## (10-10)-oriented WZ indium monophosphide surface, film thickness 3.6 Å
HSE06@PBE results
theoretical minimum direct band gap: 2.334 eV
experiment: InP (P63mc): band gap 1.42 eV (nanostructure, 300 K, photoluminescence)

## HfZrSe4 (space group #11), freestanding sheet, 2 ML
HSE06@PBE results
remark: doubtful: the step to a band edge, which was taken from another method's bands, may not hold here
theoretical minimum direct band gap: 1.169 eV

## (10-10)-oriented Cs5RbCl6 surface (space group #164), film thickness 8.4 Å
GGA-PBEsol results
theoretical minimum direct band gap: 3.568 eV

## tetrarooseveltite (bismuth orthoarsenate)
HSE06 results
theoretical minimum direct band gap: 4.384 eV

## ferroelectric LiTaO3 (space group R3c), (11-20) surface, 5.1 Å film
GGA-PBE results
theoretical minimum direct band gap: 3.956 eV
experiment: bulk LiTaO3 (R3c): smallest direct gap 4.9 eV (298 K)

## P-aurous bromide, freestanding sheet, 3 ML
PBE0@PBE results
theoretical minimum direct band gap: 3.270 eV

## KMgBi, (100) slab, ≈7-Å-thick layer, indices in the ordered crystal's lattice basis
GGA-PBEsol results
theoretical minimum direct band gap: 0.411 eV

## ScGe2SbS5 (space group #156), freestanding sheet, 1 ML
HSE06 results
theoretical minimum direct band gap: 1.165 eV

## (11-20)-oriented GaAlN2 surface (space group #160), film thickness 4.7 Å
r²SCAN results
theoretical minimum direct band gap: 1.803 eV

## 2H-tungsten(IV) telluride
PBE+rVV10L results
theoretical minimum direct band gap: 0.976 eV

## (010)-oriented Si2GeN4 surface (space group #11), film thickness 5.9 Å
PBE0@PBE results
theoretical minimum direct band gap: 3.730 eV

## Al2O3 (space group R-3), (11-20) surface, 7.2 Å film
RPBE results
theoretical minimum direct band gap: 3.677 eV
experiment: bulk Al2O3 (corundum (alpha), R-3c): optical gap 8.8 eV (300 K, optical spectroscopy)

## (110)-oriented chalcopyrite MgSnAs2 surface, film thickness 6.5 Å
HSE06@PBE results
theoretical minimum direct band gap: 1.148 eV

## Hf3SeS5 (space group #157), freestanding sheet, 1 ML
HSE06 results
theoretical minimum direct band gap: 2.603 eV
experiment: bulk Hf3SeS5 (alloy, P-3m1): band gap 1.73 eV (300 K, optical absorption edge)

## ZrSiC2 (space group R3m), (11-20) surface, 4.9 Å film
HSE06 results
theoretical minimum direct band gap: 0.507 eV

## MgHgS2 (space group R3m), (11-20) surface, 8.1 Å film
WC results
theoretical minimum direct band gap: 1.714 eV

## Cu2S (dicopper sulfide) (space group #96), (001) facet, film thickness 7.8 Å
PBEsol+D3(BJ) results
theoretical minimum direct band gap: 1.205 eV
experiment: Cu2S (γ): smallest direct gap 1.83 eV (film, 300 K, transmission and reflection)

## (11-20)-oriented Ga2AlP3 surface (space group #156), film thickness 7.8 Å
HSE06@PBE results
theoretical minimum direct band gap: 2.338 eV

## (0001)-oriented alpha-quartz silicon(IV) oxide surface (space group #154), film thickness 12.7 Å
HSE06@PBE results
theoretical minimum direct band gap: 5.785 eV
experiment: bulk SiO2 (P42/mnm): optical gap 8.75 eV (single crystal, 290 K, optical absorption threshold)

## alpha-quartz GeO2 (space group P3121), (0001) surface, 5.7 Å film
HSE06@PBE results
theoretical minimum direct band gap: 3.918 eV
experiment: bulk GeO2 (hexagonal, quartz type, P3121): band gap 6.6 eV

## (010)-oriented Li2ScBiS4 surface (space group #12), film thickness 9.5 Å
SCAN results
theoretical minimum direct band gap: 1.544 eV

## Bi2Sb4Te9 (space group Cm)
LDA results
theoretical minimum direct band gap: 0.195 eV

## orthorhombic germanium(II) selenide, freestanding sheet, 3 ML
LDA results
theoretical minimum direct band gap: 0.943 eV
experiment: GeSe (Pnma): smallest direct gap 1.52 eV (nanostructure, 4 layers, diffuse reflectance)

## (11-20)-oriented MgCdZn2S4 surface (space group #156), film thickness 5.9 Å
GGA-PBEsol results
theoretical minimum direct band gap: 2.537 eV